First-principles data

Cs3Sb2Br9 (P-3m1) (on the r2SCAN+rVV10 structure) was studied in QSGW, where its calculated minimum direct band gap equals 3.77 eV. When it is measured, the optical gap is 2.3 eV (powder).
rock salt AgBr (Fm-3m) was studied in PBE0, where its calculated minimum direct band gap equals 4.36 eV. In the lab, AgBr (phase not stated) shows a smallest direct gap of 4.44 eV (4.2 K, exciton peak plus binding energy, optical absorption).
Within HSE06+D3, jeppeite (K2Ti6O13) (C2/m) is found to have a calculated minimum direct band gap of 4.69 eV. Measurements on it find a band gap of 3.5 eV (powder).
Within HSE06 hybrid DFT, huebnerite MnWO4 is found to have a calculated minimum direct band gap of 3.63 eV.
Cs2HgCl4 (Pnma) was studied in PBE0, where its calculated minimum direct band gap equals 5.17 eV.
Tl2Hg3S4 (C2/c) (on the r2SCAN+rVV10 structure) was studied in r2SCAN0, where its calculated minimum direct band gap equals 3.26 eV.
PbBi2S4 (Pnma) was studied in r2SCAN0 (remark: it relaxed far from the starting structure), where its calculated minimum direct band gap equals 2.47 eV.
Within HSE06 hybrid DFT, 3R-ZrCl2 is found to have a calculated minimum direct band gap of 2.18 eV.
Within r2SCAN0, cryolite-type K3YF6 (P21/c) is found to have a calculated minimum direct band gap of 10.08 eV.
double perovskite Ca2AlTaO6 was studied in r2SCAN+D4, where its calculated minimum direct band gap equals 4.88 eV.
Within G0W0@PBE, spinel CdIn2S4 (with r2SCAN cell and atomic positions) is found to have a calculated minimum direct band gap of 2.20 eV. As measured, CdIn2S4 (Fd-3m) has a smallest direct gap of 2.62 eV (300 K, absorption).
Tl3VS4 (I-43m) was studied in r2SCAN-L, where its calculated minimum direct band gap equals 2.06 eV. When it is measured, the optical gap is 1.8 eV (optical transmittance edge).